Calculations on wurtzite zinc sulfide with GGA-PBEsol yield an electron effective mass of 0.17 m₀. Measurements on ZnS (P63mc) find an electron mass of 0.28 m_e (experimental value quoted from Madelung's 1992 compilation). Calculations on hexagonal MoS2SnTe2 (P-6m2) with BEEF-vdW yield a computed VBM–CBM gap of 0.00 eV. With r2SCAN-L, we obtain for thortveitite-type indium germanate (C2/m) an average volume per atom of 13.1 Å³ per atom. When it is measured, the volume is 12.73 Å³/atom (300 K, diffraction). Calculations on tetragonal C4CoKO4 (I-4) with HSE yield a computed VBM–CBM gap of 4.93 eV. Calculations on tetragonal AgBiSr2 (P4/mmm) (relaxed from P4/mmm polymorph 1) with GGA-PBEsol yield an enthalpy of formation of -0.53 eV/atom. With MVS, we obtain for wolframite-type iron tungstate a computed VBM–CBM gap of 0.00 eV. With PET-OMat-S (machine-learned potential), we obtain for monoclinic CuMnSi2 (P21) a lowest optical phonon frequency at Γ (imaginary shown as negative) of 111.0 cm-1. With r²SCAN, we obtain for tetragonal Na4O5U (I4/m) (+2.25% uniaxial strain parallel to [001]) a static dielectric constant of 11.7. With GGA-PBEsol, we obtain for trigonal Mg6SSe4Te (P3m1) a density of 3.233 g/cm3, a mean distance to the closest neighbouring atom of 2.559 angstrom, an a of 4.243 angstrom, a c of 20.48 angstrom and a mean distance between the magnesium site and the 4 closest atoms of 2.589 angstrom. With Stillinger-Weber (force field), we obtain for tetragonal Cd2SeTe (P-4m2) (+2% uniaxial strain parallel to [100]) a lowest optical phonon frequency at Γ (imaginary shown as negative) of 87.30 cm-1. With GAM, we obtain for hexagonal Al2Cu3Ta (P63/mmc) a N(E) within ~0.4 eV of EF of 0.393 states/eV per atom. With HSE, we obtain for rhombohedral Al4InN2P3 (R3m) (+2% biaxial strain parallel to (0001), zero out-of-plane strain) a computed Eg^dir of 0.632 eV, a strain energy of 10.42 meV per atom and an average in-plane stress (tensile positive) of 4.705 GPa. Calculations on cubic AlC4LiN4 (P-43m) with HSE yield a bulk elastic modulus of 26 GPa. With GGA-PBEsol, we obtain for hexagonal BiLi (P63/mmc) an average band velocity magnitude at EF of 6.748 10⁵ m/s. Calculations on ZrNi2Ge3 (I4/mmm) with optB88-vdW yield a computed VBM–CBM gap of 0.00 eV. With AM05, we obtain for triclinic AsIn2Sb (P1) (remark: doubtful: it includes the strain energy of another functional's geometry) an energy difference ΔE with respect to the Pmc21 ordered configuration of 7.395 meV per atom.